Calculated properties

PBEsol gives La4Se3SCl4 [Pm] (-1.2% biaxial strain in the (001) plane) a lowest zone-center optical phonon frequency (negative if imaginary) of 64.31 cm-1.
r²SCAN predicts that K2AgIrCl6 [P-3m1, #164] (ε_[1-100] = +0.5%, uniaxial) has a strain energy Es of 0.051 meV per atom and a stress along the uniaxial loading direction (positive for tension) of 0.117 GPa.
SCAN+rVV10 gives Si2GeSn [P3m1, #156] ((10-10)-plane biaxial strain: -1%) a calculated energy gap of 0.00 eV.
vdW-DF3-opt2 predicts that HfTiAg [P4/nmm, #129] has a cell volume per atom of 18.5 Å³ per atom.
PBEsol predicts that Cr3WSb8 [P422, #89] ((110)-plane biaxial strain: -2.4%) has a cell volume per atom of 19.3 Å³ per atom.
r²SCAN gives ScGa2AlN4 [Cmmm] a calculated energy gap of 0.88 eV.
PBEsol gives Sc2RhSn [P4/mmm, #123] a near-Fermi-level density of states (DOS, window half-width ≈ 0.2 eV) of 0.542 states/eV per atom, a Fermi velocity averaged over the Fermi surface of 4.061 10⁵ m/s, a G_VRH of 32.76 GPa, a Young's modulus (Voigt–Reuss–Hill average) of 88.56 GPa, a C11 of 151.9 GPa and a C12 of 59.35 GPa.
r²SCAN gives Ni3AuSn2 [P-3m1, #164] an out-of-plane (c-axis) ρλ product of 13.83 10⁻¹⁶ Ω m².
r²SCAN+D3(BJ) gives SiP [R-3m, #166] a cell volume per atom of 20.2 Å³ per atom. Experiment gives SiP (Cmc21) a volume of 20.64 Å³/atom (293 K, diffraction).
r²SCAN+D3(BJ) gives Hf2TaSe4Te2 [C2/m, #12] a formation energy of -1.11 eV/atom.
LDA gives CdInPS [R3m, #160] a cell volume per atom of 24.3 Å³ per atom.
r²SCAN gives Hf3TiN4 [P4/mmm, #123] a formation energy of -1.88 eV/atom.
HSE06 predicts that KAs4O6Br [P6/mmm, #191] has a mass density of 3.853 g/cm³, a ⟨dNN⟩ of 2.065 angstrom, a lattice parameter along the a axis of 5.270 angstrom, a length of lattice vector c of 9.222 angstrom and a Br-site bond length averaged over the 24 nearest neighbours of 3.738 angstrom. In the lab, it shows a = 5.257, c = 8.955 Å (X-ray diffraction).
TM gives B1 ZnO a cell volume per atom of 9.9 Å³ per atom. When ZnO (P63mc) is measured, the volume is 11.80 Å³/atom (diffraction).
HSE06 gives Lu2Mn3Fe [R-3m, #166] (remark: doubtful) a formation energy of 0.10 eV/atom.
PBEsol predicts that TlAg2InCl6 [R-3, #148] has a Debye temperature from elastic wave velocities of 138.2 K.
M11 gives SrO3 [Aea2, #41] a calculated energy gap of 10.22 eV.
PBEsol predicts that ZnMoPt6 [P4/mmm] has a formation energy of -0.35 eV/atom.
rVV10 gives Cl [P21/c, #14] (at a pressure of 4.5 GPa) a lowest zone-center optical phonon frequency (negative if imaginary) of 100.5 cm-1.
LDA gives CrB-type VB [Cmcm] (+2.4% biaxial strain in the (100) plane, other dimensions held) a near-Fermi-level density of states (DOS, window half-width ≈ 0.2 eV) of 0.341 states/eV per atom and a Fermi velocity averaged over the Fermi surface of 3.791 10⁵ m/s.
PET-OMat-S (machine-learned potential) predicts that La2TaNb3Ru4 [C222] has a bulk modulus of 127 GPa.
PET-MAD-S 1.6 (machine-learned potential) gives Al2LaPtGa [I4mm, #107] a formation energy of -0.99 eV/atom.
r²SCAN+D3(BJ) gives Mg4STe3 [P3m1, #156] a hole effective mass (harmonic mean over directions) of 0.576 mₑ.
r²SCAN predicts that Ni2Al2Ge [P-3m1, #164] (remark: without LO-TO splitting) has a highest optical phonon frequency at Γ of 375 cm-1.